DFT results

ordered Mg0.75Zn0.25S in Cmmm | PET-OMAD-S (machine-learned potential) | V/N 17.0 Å³ per atom
PtRuMn2P2 in Pmn2_1 | PET-OMat-S (machine-learned potential) | V/N 13.6 Å³ per atom
Zr3CP in R3c | GGA-PBE | V/N 17.9 Å³ per atom
YNb5VSn6 in Cmm2 | GGA-PBE | V/N 21.1 Å³ per atom
MoTaS2Se2 in Cm | PBE+D3(BJ) | V/N 19.0 Å³ per atom
CoFe in Cmmm | GGA-PBE | V/N 11.4 Å³ per atom; vs experimental value: CoFe (Pm-3m): volume = 11.66 Å³/atom (diffraction)
InGaO3 in Cm | GGA-PBE | V/N 12.7 Å³ per atom; vs experimental value: InGaO3 (P63/mmc): volume = 11.42 Å³/atom (diffraction)
ordered CdSe0.5Te0.5 in P3m1 | GGA-PBEsol | V/N 30.9 Å³ per atom
NbCoO4 in C2/m | PET-OMAD-S (machine-learned potential) | V/N 11.6 Å³ per atom; vs experimental value: volume = 11.76 Å³/atom (diffraction)
titanium(IV) oxide-B | GGA-PBE | V/N 12.2 Å³ per atom; vs experimental value: TiO2 (P42/mnm): volume = 10.38 Å³/atom (diffraction)
Ti2HfY in Pmm2 | PET-OMat-S (machine-learned potential) | V/N 22.2 Å³ per atom
Zn2CdS3 in I-4m2 | Stillinger-Weber (force field) | V/N 21.3 Å³ per atom
Pt4NaKSe3S3 in Cm | GGA-PBE | V/N 24.2 Å³ per atom
Sn3S2Se4 in C2/m | DFT-LDA | V/N 23.7 Å³ per atom
Cu2RhZr3 in Cmmm | PET-OMAD-S (machine-learned potential) | V/N 16.9 Å³ per atom
ε-SnAg3 | MACE-MPA-0 (machine-learned potential) | V/N 19.5 Å³ per atom; vs experimental value: volume = 18.49 Å³/atom (diffraction)